tetragonal LuAg2 (space group No. 139) / LAK / a 3.713 Å / unit-cell parameter c 9.420 Å [lab value: a = 3.628, c = 9.113 Å (MoSi2 type)]
Nd2Te3 (space group Pnma) / optB88-vdW / a 12.360 Å / b lattice parameter 4.428 Å / unit-cell parameter c 12.017 Å [lab value: a = 12.186, b = 4.387, c = 11.869 Å (153 K, diffraction, on the paper's own axes)]
ScNi2 (space group Fd-3m) / revPBE+D3 / a 6.790 Å [lab value: a = 6.926 Å (C15 Cu2Mg type)]
triclinic Ti4O7 (tetratitanium heptoxide) (space group No. 2) / rev-vdW-DF2 / a 5.587 Å / b lattice parameter 6.898 Å / unit-cell parameter c 7.127 Å / lattice angle α 64.23 ° / lattice angle β 71.29 ° / interaxial angle gamma 75.29 ° [lab value: a = 5.593 Å (X-ray diffraction, on the paper's own axes)]